First-principles data

We ran GGA-PBEsol on Ga2BaAs2 (P2_1/c, no. 14) and found that its computed band gap is 1.14 eV.
When LuVHg (Fmm2) (-2% biaxial strain in the (010) plane) is calculated with GGA-PBEsol, the largest local magnetic moment (spin contribution) is 2.462 μ_B and the mean in-plane stress (negative in compression) is -4.449 GPa.
When Sn2ZrCo2 (I4/mmm, no. 139) is calculated with MACE-MPA-0 (machine-learned potential) (remark: without LO-TO splitting), the top zone-centre optical mode is 249 cm-1.
We ran PET-OMat-S (machine-learned potential) on Be5Hg2S6Te (R3m, no. 160) and found that its Hill shear modulus is 32.65 GPa, its E_VRH is 84.16 GPa, its elastic modulus C11 is 103.0 GPa, its elastic modulus C12 is 38.25 GPa, its elastic modulus C13 is 41.13 GPa and its elastic modulus C33 is 164.8 GPa.
When Al3Ga2Sc3N8 (P3m1, no. 156) is calculated with RPBE, the hole conductivity effective mass (directional harmonic mean) is 0.637 mₑ.
When Nb3CN2 (Immm) is calculated with r²SCAN, the average DOS within approximately ±0.4 eV of the Fermi level is 0.421 states/eV per atom.
We ran EAM (force field) on Ni6MoZr (Pmm2, no. 25) and found that its lowest zone-center optical phonon frequency (negative if imaginary) is 60.48 cm-1.
When 3R-CaSi2 is calculated with r²SCAN, the mean atomic volume is 22.5 A^3/atom. Experiment gives CaSi2 (P-3m1) a volume of 22.25 Å³/atom (diffraction).
When Al2Ga2ScN5 (R3m, no. 160) is calculated with GGA-PBEsol, the mean atomic volume is 11.6 A^3/atom.
When GaBSb2 (R3m, no. 160) is calculated with GGA-PBEsol, the ρ is 5.848 g/cm³, the average nearest-neighbor distance ⟨d_NN⟩ is 2.376 Å, the a is 3.995 Å, the length of lattice vector c is 19.97 Å and the ⟨d⟩ from the Ga site to its 4 NNs is 2.562 Å.
We ran GGA-PBEsol on Y3CuAg2Mg3 (Amm2) and found that its average DOS within approximately ±0.2 eV of the Fermi level is 0.901 states/eV per atom.
When Pb2Ni3La (P6/mmm, no. 191) is calculated with PET-OMat-S (machine-learned potential) (remark: without LO-TO splitting), the top zone-centre optical mode is 212 cm-1.
When GeSiC (P3m1, no. 156) is calculated with r2SCAN+rVV10, the computed band gap is 0.00 eV.
We ran r²SCAN on NbMnS4 (P-6m2, no. 187) (remark: not the ground state) and found that its magnetic moment is 0.57 Bohr magnetons per atom.
We ran GGA-PBEsol on NiCoHfSi2 (I-4m2, no. 119) (+0.75% isotropic strain within the (100) plane) and found that its average DOS within approximately ±0.2 eV of the Fermi level is 0.709 states/eV per atom, its spin polarisation in the vicinity of the Fermi level is 5.94 %, its largest local magnetic moment (spin contribution) is 0.248 μ_B, its energy relative to the unstrained structure is 1.423 meV atom⁻¹ and its mean in-plane stress (negative in compression) is 2.305 GPa.
When Pb2SSe (P4/mmm, no. 123) is calculated with GGA-PBEsol, the ΔH_f is -0.53 eV atom⁻¹.